[r2SCAN+U] Ni9ZnO10 (P-1): largest local moment = 1.67 Bohr magnetons, magnetic polarization J = 0.13 T, lowest energy among non-FM spin configurations, referenced to FM = -96 meV per magnetic atom
[r2SCAN] NiCo2W2TaB3 (Amm2): largest local moment = 0.85 Bohr magnetons, magnetic polarization J = 0.00 T, absolute value of the spin polarization at EF = 0.00 %, lowest energy among non-FM spin configurations, referenced to FM = -10 meV per magnetic atom
[r2SCAN] EuO (Fm-3m): largest local moment = 6.65 Bohr magnetons, magnetic polarization J = 2.53 T, absolute value of the spin polarization at EF = 84 %, lowest energy among non-FM spin configurations, referenced to FM = 43 meV per magnetic atom; vs expt.: ordered moment = 6.9 μB (rock salt, for Eu), saturation magnetisation = 2.413 T (low temperature)
[r2SCAN+U] PtCu6O8 (P-1): largest local moment = 0.66 Bohr magnetons, magnetic polarization J = 0.00 T, lowest energy among non-FM spin configurations, referenced to FM = -64 meV per magnetic atom
[r2SCAN] Ir4Na3O12 (P1): largest local moment = 0.61 Bohr magnetons, magnetic polarization J = 0.00 T, lowest energy among non-FM spin configurations, referenced to FM = -19.6 meV per magnetic atom
[r2SCAN+rVV10] TcIn30CdSe40S8 (P1) (remark: the magnetic order is undecided): largest local moment = 2.00 Bohr magnetons
[r2SCAN+U] Co2CaO4 (I4_1/a): largest local moment = 1.79 Bohr magnetons, magnetic polarization J = 0.00 T, lowest energy among non-FM spin configurations, referenced to FM = -31 meV per magnetic atom
[r2SCAN+rVV10] Ti3RhTe5 (P6_3mc): largest local moment = 1.31 Bohr magnetons, magnetic polarization J = 0.00 T, absolute value of the spin polarization at EF = 0.00 %, lowest energy among non-FM spin configurations, referenced to FM = -45 meV per magnetic atom
[r2SCAN] TcTi7La8Sb8O48 (P312) (remark: the magnetic order is undecided): largest local moment = 1.72 Bohr magnetons, magnetic polarization J = 0.04 T, lowest energy among non-FM spin configurations, referenced to FM = 0.0 meV per magnetic atom
[r2SCAN] Ni8O7 (Pmmm): largest local moment = 1.56 Bohr magnetons, magnetic polarization J = 0.00 T, lowest energy among non-FM spin configurations, referenced to FM = -155 meV per magnetic atom
[r2SCAN] Sn6Fe6Hf (P6/mmm): largest local moment = 2.70 Bohr magnetons, magnetic polarization J = 0.00 T, absolute value of the spin polarization at EF = 0.00 %, lowest energy among non-FM spin configurations, referenced to FM = -10 meV per magnetic atom
[r2SCAN] Sc6HfNb5O24 (P-1) (remark: the magnetic order is undecided): largest local moment = 0.56 Bohr magnetons, lowest energy among non-FM spin configurations, referenced to FM = 0.0 meV per magnetic atom
[r2SCAN] K3Gd3O5NH (Cm) (remark: the magnetic order is undecided): largest local moment = 6.86 Bohr magnetons, magnetic polarization J = 0.40 T, lowest energy among non-FM spin configurations, referenced to FM = -4 meV per magnetic atom
[r2SCAN] Fe6Co3Pd (P4/mmm) (remark: the magnetic order is undecided): largest local moment = 3.17 Bohr magnetons, magnetic polarization J = 0.00 T, absolute value of the spin polarization at EF = 0.00 %, lowest energy among non-FM spin configurations, referenced to FM = -1 meV per magnetic atom
[r2SCAN] NaLi2Sc5Co4 (P4/mmm) (remark: the magnetic order is undecided): largest local moment = 1.24 Bohr magnetons, magnetic polarization J = 0.07 T, absolute value of the spin polarization at EF = 16 %, lowest energy among non-FM spin configurations, referenced to FM = 0.0 meV per magnetic atom
[r2SCAN] Ba3NTe (P63/mmc) (remark: the magnetic order is undecided): largest local moment = 0.02 Bohr magnetons, magnetic polarization J = 0.03 T, absolute value of the spin polarization at EF = 11 %
[r2SCAN] NiMn (I4_1/amd): largest local moment = 3.56 Bohr magnetons, magnetic polarization J = 0.00 T, absolute value of the spin polarization at EF = 0.00 %, lowest energy among non-FM spin configurations, referenced to FM = -188 meV per magnetic atom
[r2SCAN] Mn3N (P6_322): largest local moment = 3.14 Bohr magnetons, magnetic polarization J = 0.00 T, absolute value of the spin polarization at EF = 0.00 %, lowest energy among non-FM spin configurations, referenced to FM = -102 meV per magnetic atom
[r2SCAN+U] double perovskite MnNiSm2O6 (remark: 4f moments left out): largest local moment = 2.72 Bohr magnetons, magnetic polarization J = 0.52 T, lowest energy among non-FM spin configurations, referenced to FM = 21 meV per magnetic atom; vs expt.: saturation moment per atom = 0.505 μB (polycrystal, magnetisation at 5 K and 5 T)
[r2SCAN] Co12LaB6 (R-3m): largest local moment = 1.34 Bohr magnetons, magnetic polarization J = 0.59 T, absolute value of the spin polarization at EF = 26 %, lowest energy among non-FM spin configurations, referenced to FM = 11 meV per magnetic atom; vs expt.: ordered moment = 0.55 μB (for Co, 2 K, 18g site, conical structure, neutron diffraction), saturation moment per atom = 0.285 μB (5 K, at 5 T)
[r2SCAN+rVV10] Mn4Se3Br2 (P-3m1): largest local moment = 4.42 Bohr magnetons, magnetic polarization J = 0.00 T, lowest energy among non-FM spin configurations, referenced to FM = -74.7 meV per magnetic atom
[r2SCAN] Ba5Nb3O13 (P63/m): largest local moment = 0.92 Bohr magnetons, magnetic polarization J = 0.00 T, lowest energy among non-FM spin configurations, referenced to FM = -4 meV per magnetic atom
[r2SCAN] Ni25Pr4 (R-3m) (remark: 4f moments left out): largest local moment = 0.69 Bohr magnetons, magnetic polarization J = 0.33 T, absolute value of the spin polarization at EF = 60 %, lowest energy among non-FM spin configurations, referenced to FM = 8 meV per magnetic atom
[r2SCAN+U] Cr2NiO7 (Pa-3): largest local moment = 1.68 Bohr magnetons, magnetic polarization J = 0.00 T, lowest energy among non-FM spin configurations, referenced to FM = -4 meV per magnetic atom
[r2SCAN] Gd25Rh53 (P-3m1) (remark: the magnetic order is undecided): largest local moment = 7.13 Bohr magnetons, magnetic polarization J = 1.48 T, absolute value of the spin polarization at EF = 10 %, lowest energy among non-FM spin configurations, referenced to FM = 1 meV per magnetic atom
[r2SCAN] Ga3Ni2CoTi3 (P-62c): largest local moment = 0.99 Bohr magnetons, magnetic polarization J = 0.00 T, absolute value of the spin polarization at EF = 0.00 %, lowest energy among non-FM spin configurations, referenced to FM = -19.6 meV per magnetic atom
[r2SCAN] Tl7HgRu8O28 (R-3m) (remark: the magnetic order is undecided): largest local moment = 1.18 Bohr magnetons, magnetic polarization J = 0.00 T
[PBE0] PtMg5Ca18O24 (P1): largest local moment = 1.23 Bohr magnetons, magnetic polarization J = 0.04 T
[r2SCAN+rVV10] TlNb2S4 (R-3m) (remark: the magnetic order is undecided): largest local moment = 0.11 Bohr magnetons, magnetic polarization J = 0.03 T, absolute value of the spin polarization at EF = 24 %, lowest energy among non-FM spin configurations, referenced to FM = 0.0 meV per magnetic atom
[r2SCAN] SrLa3Al2Ir2O12 (P1): largest local moment = 0.23 Bohr magnetons, magnetic polarization J = 0.05 T, absolute value of the spin polarization at EF = 80 %, lowest energy among non-FM spin configurations, referenced to FM = 8 meV per magnetic atom
[r2SCAN] Ta6HfCu3O19 (P6_3/m) (remark: the magnetic order is undecided): largest local moment = 0.26 Bohr magnetons, magnetic polarization J = 0.03 T, absolute value of the spin polarization at EF = 100 %, lowest energy among non-FM spin configurations, referenced to FM = 0.0 meV per magnetic atom
[r2SCAN+D4] WV6Se11S3 (R3) (remark: the magnetic order is undecided): largest local moment = 0.96 Bohr magnetons, magnetic polarization J = 0.00 T, lowest energy among non-FM spin configurations, referenced to FM = -1 meV per magnetic atom